{"formula": "Ti15SiO32", "sg": "I-4m2", "xc": "r2SCAN+U", "average volume per atom [A^3/atom]": 11.3}
{"formula": "Tm₂GaSiSe₄", "sg": "No. 164", "xc": "r2SCAN", "average volume per atom [A^3/atom]": 26.6}
{"formula": "CuVMoO₆", "sg": "No. 2", "xc": "r2SCAN+U+rVV10", "average volume per atom [A^3/atom]": 11.4}
{"formula": "CaPbMgTe3", "sg": "P3m1", "xc": "r2SCAN", "average volume per atom [A^3/atom]": 31.2}
{"formula": "ZnInAlSnN₄", "sg": "No. 4", "xc": "r2SCAN+rVV10", "average volume per atom [A^3/atom]": 13.0}
{"formula": "scheelite SrWO₄", "sg": "No. 88", "xc": "HSEsol", "average volume per atom [A^3/atom]": 14.2}
{"formula": "FeAsSe", "sg": "P21/c", "xc": "r2SCAN", "average volume per atom [A^3/atom]": 15.7}
{"formula": "Ag2SiO3", "sg": "Cmc21", "xc": "HSE06+D3", "average volume per atom [A^3/atom]": 13.3, "experiment": "Ag2SiO3 (P212121): volume 13.35 Å³/atom (diffraction)"}
{"formula": "ThGe₂", "sg": "No. 63", "xc": "r2SCAN", "average volume per atom [A^3/atom]": 23.6}
{"formula": "LaB₂C₂", "sg": "No. 127", "xc": "r2SCAN+rVV10", "average volume per atom [A^3/atom]": 11.5, "experiment": "volume 11.55 Å³/atom (diffraction)"}
{"formula": "KTa₁₁B₄Bi₂", "sg": "No. 47", "xc": "r2SCAN", "average volume per atom [A^3/atom]": 16.8}
{"formula": "Cd7Zn24AlPTe31", "sg": "Cm", "xc": "HSEsol", "average volume per atom [A^3/atom]": 28.9}